Simulation summary

LiCr2InF8 (space group I422) was studied in MACE-MPA-0 (machine-learned potential), where its volume equals 12.1 Å³ per atom.

Within PET-OMAD-S (machine-learned potential), TaNbN2 (space group P-6m2) is found to have a volume of 10.7 Å³ per atom.

Within SevenNet-l3i5 (machine-learned potential), Mg5Zn2O7 (space group R-3m) is found to have a volume of 9.8 Å³ per atom.

PbCdS2 (space group R3m) (at 6 GPa) was studied in GGA-PBE, where its volume equals 27.0 Å³ per atom.

InGa3O6 (space group R3) was studied in SevenNet-l3i5 (machine-learned potential), where its volume equals 10.8 Å³ per atom.

Ir2N (space group Fm-3m) was studied in GGA-PBEsol, where its volume equals 12.5 Å³ per atom.

Within SevenNet-0 (machine-learned potential), Ce2ZrS6 (space group P-3m1) is found to have a volume of 22.6 Å³ per atom.

YNi2P2 (space group I4/mmm) was studied in GGA-PBEsol, where its volume equals 13.6 Å³ per atom.

HfSi7C8 (space group P3m1) was studied in PET-OMAD-S (machine-learned potential), where its volume equals 11.0 Å³ per atom.

Within PET-MAD-S 1.6 (machine-learned potential), Hf2VN3 (space group P-3m1) is found to have a volume of 10.7 Å³ per atom.

Within GGA-PBE, ZrV3O8 (space group C2/m) (-1% uniaxial strain along [010]) is found to have a volume of 10.7 Å³ per atom.

Within LDA, rock-salt calcium monotelluride is found to have a volume of 30.1 Å³ per atom. Experimentally, it has a volume of 31.93 Å³/atom (diffraction).

Sn3SSeTe (space group P3m1) was studied in GGA-PBEsol, where its volume equals 26.9 Å³ per atom.

ScZrCo2In (space group Cmmm) (at 7.5 GPa) was studied in LDA, where its volume equals 15.1 Å³ per atom.

Within r²SCAN, CdHgSSe (space group R3m) is found to have a volume of 27.5 Å³ per atom.

Within MACE-MPA-0 (machine-learned potential), TiTaIr4 (space group F-43m) is found to have a volume of 16.0 Å³ per atom.

GaAlNAs (space group Pmm2) was studied in GGA-PBE, where its volume equals 16.6 Å³ per atom.

Within LDA, Cd3ZnSeTe3 (space group R3m) is found to have a volume of 30.3 Å³ per atom.

Cu2GaAlO4 (space group P2/m) was studied in PBE+D3, where its volume equals 10.7 Å³ per atom.

HfZrSi2O8 (space group P-4m2) was studied in MACE-MPA-0 (machine-learned potential), where its volume equals 11.6 Å³ per atom.

Ti3Mo3Al2C4 (space group P3m1) (at 2.5 GPa) was studied in GGA-PBEsol, where its volume equals 12.0 Å³ per atom.

Within PET-OMat-S (machine-learned potential), Zr3TiO8 (space group I-42m) is found to have a volume of 11.3 Å³ per atom.

Within GGA-PBE, Si2GeSn (space group Pmm2) (-2.4% biaxial strain in the (001) plane) is found to have a volume of 24.0 Å³ per atom.

Within revTPSS, hcp Ta (space group P63/mmc) is found to have a volume of 18.2 Å³ per atom. As measured, Ta (P-421m) has a volume of 18.41 Å³/atom (diffraction).

Co2NiSi6 (space group I4/mmm) (-2.4% biaxial strain in the (001) plane) was studied in GGA-PBEsol, where its volume equals 12.4 Å³ per atom.

Within GGA-PBE, TaNb2WC2 (space group P3m1) (P3m1 order with 20% unlike pairs) is found to have a volume of 13.7 Å³ per atom.

molybdenum was studied in PW91, where its volume equals 15.8 Å³ per atom. As measured, it has a volume of 15.57 Å³/atom (diffraction).

Within EAM (force field), L10 FeNi (space group P4/mmm) (-3% uniaxial strain along [110]) is found to have a volume of 10.2 Å³ per atom. In the lab, unstrained FeNi (P4/mmm) shows a volume of 11.49 Å³/atom (diffraction).

Within GGA-PBEsol, Sc4O3S3 (space group P2/m) (at 4 GPa) is found to have a volume of 14.7 Å³ per atom.

NiAs-type CuSn was studied in PET-OMat-S (machine-learned potential), where its volume equals 19.4 Å³ per atom. Experimentally, it has a volume of 19.33 Å³/atom (diffraction).

CdSnO2 (space group P4/nmm) was studied in GGA-PBEsol, where its volume equals 19.6 Å³ per atom.

Within GGA-PBE, PtNiCu2Al4 (space group Pmmm) (-3% biaxial strain in the (001) plane) is found to have a volume of 13.3 Å³ per atom.